Computed values

Compound; Space group; Case; Method; Remark; Result; expt.
Σ3 (112)[1-10] symmetric tilt grain boundary in fluorite NiSi2; -; -; DFT-r2SCAN; not checked against measurements; separation energy 2.19 J m-2; -
oxygen vacancy (V_O) in amorphous gallium zinc oxide with Ga:Zn = 2:1; -; realization no. 6 of the 168-atom cell; DFT-r2SCAN; "a learned potential made the glass; not checked against measurements; the RPA puts such levels lower in energy; corrected for the glass's own relaxation"; energy separation EC − ET for the +2/0 transition between the lowest-energy sites of the two charge states 0.42 eV; -
pristine GaAs(110) surface; -; reaction SiMe3(NMe2) → SiMe3* + NMe2* (dissociative adsorption), 1.35 nm² supercell; r²SCAN+rVV10; -; "transition-state interatomic distance of the Si–As bond made in the reaction 2.66 Å; transition-state interatomic distance of the N–Ga bond made in the reaction 2.03 Å; d(Si–N) at the TS (bond cleaved) 2.20 Å; lower bound on the imaginary vibrational wavenumber of the transition state 85 cm^-1"; -
H-transfer step from adsorbed CNH to the Ni(111) surface, CNH* → CN* + H*; -; -; optB88-vdW//rev-vdW-DF2; the same calculation in rev-vdW-DF2 missed its lab check; forward activation barrier from the adsorbed reactant 1.09 eV; -
sphalerite-type Al0.75Sc0.25N with In occupying 16.7% of the cation sublattice; -; 0 GPa, Al28Sc12In8N48 quasirandom supercell, single configuration; DFT-r2SCAN; not checked against measurements; a-axis lattice parameter 4.596 Å; -
gas-phase dissociative electron attachment e⁻ + InMe(OH2) → In(OH2)⁻ (as loosely held pieces) + CH3; -; -; ωB97M-V//ωB97X-D3(BJ); not checked against measurements; 0 K thermochemical limit for the reaction 1.89 eV; -
clean Mo(110) surface; -; reaction HfCp(NMe2)3 → Hf(C5H5)(NMe2)2* + NMe2* (HfCp(NMe2)3 = (cyclopentadienyl)tris(dimethylamido)hafnium), surface cell area 1.12 nm²; r²SCAN+rVV10; crowded by its periodic images; "Bader atomic charge of the Mo atom taking part in the reaction, at the transition state 0.02 e; Bader atomic charge of the Hf atom taking part in the reaction, at the transition state 1.96 e; Bader atomic charge of the N atom taking part in the reaction, at the transition state -1.20 e"; -
hexagonal PtBaSb; P-6m2; -; DFT-PBEsol; without dispersion, so weakly bound layers or chains may lie too far apart; "a-axis length 4.542 Å; cell parameter along the c axis 4.832 Å"; a = 4.535, c = 4.884 Å
amorphous SiO2 with 4.1 OH per nm²; -; intact adsorbed Si(nPr)Cl3, coverage 0.69 per nm²; r²SCAN on r²SCAN+rVV10 geometries; "one small patch, and a learned potential made the glass; the surface is metastable, as it has a lower form"; change in vacuum level on adsorption (after minus before) 0.29 eV; -
CH3NH2(ads) → CH2NH2(ads) + H(ads) on Si-terminated NbSi2(10-12); -; -; harmonic transition-state theory on rev-vdW-DF2; this method missed its lab check on barriers; "log10 of the reverse reaction rate per site in s⁻¹ at unit coverages and 300 °C -0.7; log10 of the reaction probability per incident gas molecule at 300 °C -6.2"; -
low-density non-crystalline InGaZnO4 (mass density 4.75 g/cm³); -; 24 Ga atoms, pristine structure from quench run 5; r²SCAN with semicore states; "such values missed their lab check; a learned potential made the glass"; "site-averaged absolute value of C_Q for ⁷¹Ga (all Ga sites) 18.1 MHz; mean absolute value of C_Q (eQV_zz/h) for ⁷¹Ga in the 20 GaO4 units 19.1 MHz; mean absolute value of C_Q (eQV_zz/h) for ⁷¹Ga in the 4 GaO5 units 13.3 MHz"; -
amorphous-phase Ga2O3; -; "O atom (bonded to 3 Ga; 2.55 Å from the defect) at interstitial H (charge -1; as H on metal; nearest metals Ga at 1.6 Å, Ga at 1.7 Å, Ga at 2.5 Å, Ga at 2.6 Å and Ga at 3.2 Å)"; DFT-r2SCAN; "such values missed their lab check; a learned potential made the glass; usually not the lowest form at this charge"; "NQCC C_Q for ¹⁷O 6.34 MHz; asymmetry parameter η of the electric field gradient tensor 0.23"; -
clean Cu(111) surface; -; "reaction Ru(tmm)(CO)3 → Ru(tmm)(CO)2* + CO* (Ru(tmm)(CO)3 = tricarbonyl(trimethylenemethane)ruthenium) at a full inhibitor layer of butylphosphonic acid (bound by BuPO3H2 → PC4H10O3* + ½ H2; 5.4 per nm²), surface cell area 1.48 nm²"; r²SCAN+rVV10; "a surface atom is drawn up, over an unknown barrier; an unconfirmed saddle; the inhibitors move aside, over an unknown barrier"; "Bader atomic charge of the Cu atom taking part in the reaction, at the transition state 0.54 e; Bader atomic charge of the Ru atom taking part in the reaction, at the transition state 0.69 e; Bader atomic charge of the C atom taking part in the reaction, at the transition state 0.94 e"; -
gaseous SnH2Br⁺; -; singlet, cation of: bromodihydridotin; ωB97X-D3(BJ); -; vibrational zero-point energy 0.381 eV; -
bare Ru(0001); -; ordered monolayer of the carboxylic acid C11H5F17O2 (R-COOH → RCOO* + ½ H2, R = 1H,1H,2H,2H-perfluorodecyl); BEEF-vdW on rev-vdW-DF2 geometries; "not checked against measurements; a small difference, which magnifies errors"; "differential reaction energy per molecule from 2.27 to 2.65 molecules/nm² (negative = favorable) -3.1 eV; differential reaction energy per molecule from 2.65 to 3.17 molecules/nm² (negative = favorable) -1.8 eV"; -
gaseous TiHF2; -; name: difluorohydridotitanium; PBE0-D3(BJ)//ωB97X-D3(BJ); not checked against measurements; "vertical ionization potential 9.41 eV; adiabatic ionization potential 8.98 eV; VEA 0.94 eV; adiabatic electron affinity 1.15 eV; anion VDE 1.46 eV"; -